First-principles data

AlBN2 in P-4m2, -3.6% biaxial strain in the (001) plane, other dimensions held; GW (G0W0 from PBEsol); calculated E_gap: 4.82 eV
HfSi3C4 in P-4m2, No. 115; MACE-MPA-0 (machine-learned potential) (remark: without LO-TO splitting); highest-frequency Γ mode without LO–TO splitting: 746 1/cm
ReMoO6 in P4mm, on the lattice of WMoO6; PBEsol; mean nearest-neighbour distance: 1.820 Å; mean bond length between the Re site and its 5 nearest neighbours: 1.854 Å
In4Te2SeS, two-dimensional crystal, uniaxial strain of +1.5% parallel to the shortest primitive vector, no Poisson relaxation; LDA; calculated E_gap: 0.84 eV
MgNb2O6 (magnesium metaniobate) in Cmmm, No. 65; HSE06@PBE; calculated minimum direct energy gap: 4.209 eV [experimental value: MgNb2O6 (Pbcn): optical gap = 4.2 eV (single crystal, 15 K, optical absorption edge)]
ScGaAl2N4 in Cm, No. 8; LDA; m_e*: 0.31 m₀
SnGe2O6 in C2/c, No. 15, +1% (001) biaxial strain; PBEsol (remark: without LO-TO splitting); highest-frequency Γ mode without LO–TO splitting: 942 1/cm
HfTi2Se6, sheet, +2.4% uniaxial strain in its plane, at right angles to a shortest lattice vector; PBEsol; work function: 5.30 eV
SrPbTi2O6 in Fm-3m, No. 225; r²SCAN+rVV10; K_0: 195 GPa
CdSn5S6 in Pm, +1.5% biaxial strain in the (010) plane, other dimensions held; HSEsol; calculated E_gap: 1.00 eV
Ru8CuAl7 in I4/mmm, +0.5% biaxial strain in the (001) plane; PET-OMat-S (machine-learned potential); elastic strain energy: 0.562 meV/atom; mean biaxial stress (tension positive): 1.321 GPa
CuBr (copper monobromide), two-dimensional crystal; GFN1-xTB (tight binding); calculated E_gap: 3.13 eV
Sr2ScNbO6 in Pmm2, No. 25; PBEsol; m_e*: 1.06 m₀
TaMoN2 in P-6m2, No. 187, under 2 GPa; PBE; volume: 10.4 A^3/atom
In2TeSe, two-dimensional crystal, strained +2% along both in-plane axes; PET-OMat-S (machine-learned potential); frequency of the lowest Γ-point optical mode (negative values denote imaginary frequencies): 33.75 1/cm
HgF2 in Fm-3m; PBEsol; Poisson's ratio from the Hill-averaged bulk and shear moduli: 0.423
Sc2TaNbN4 in P3m1, No. 156, under 5 GPa; PBE; volume: 10.8 A^3/atom
Hf3ZrCN3 in R3m, No. 160, +1% strain applied along the [0001] axis; r2SCAN; DOS within ~0.2 eV of E_F: 0.279 states/eV per atom
BaLi2Se2 in I4/mmm, No. 139; PBEsol; harmonic mean of the directional hole effective masses: 0.557 m₀
gamma′-Cu3Al; EAM (force field) (remark: doubtful: it relaxed to a cell whose proportions differ from the given one's by over 8%); volume: 11.7 A^3/atom
wurtzite indium monoantimonide, -1.6% (0001) biaxial strain; MACE-MPA-0+D3(BJ) (machine-learned potential); frequency of the lowest Γ-point optical mode (negative values denote imaginary frequencies): 30.36 1/cm
Fe2CoNiB2 in Fmm2, No. 42; LDA; volume: 8.2 A^3/atom
Pb2HfTiO6 in Pmm2; GW (G0W0 from PBE); calculated minimum direct energy gap: 3.655 eV
ZrTi2NbSi8 in Pm, No. 6, +2% strain applied along the [100] axis; MS2; calculated E_gap: 0.00 eV